Calculated properties

Q: What does QSGW give for chalcopyrite magnesium silicon phosphide (I-42d)?
A: The minimum vertical gap E_g,dir in qsGW is 2.65 eV.
In the lab, MgSiP2 (I-42d) shows a band gap of 2.2 eV.

Task: estimate the QSGW result for Li₂MgSe₄Si (Pmn2₁).
Answer: minimum vertical gap E_g,dir in qsGW 5.06 eV

Task: estimate the QSGW result for CaNaSb (F-43m).
Answer: minimum vertical gap E_g,dir in qsGW 3.34 eV